* calcite CaCO3 (R-3c, no. 167): SevenNet-0+D3(BJ) (machine-learned potential) average volume per atom 12.4 Å³/atom; vs observed: volume 12.26 Å³/atom (diffraction)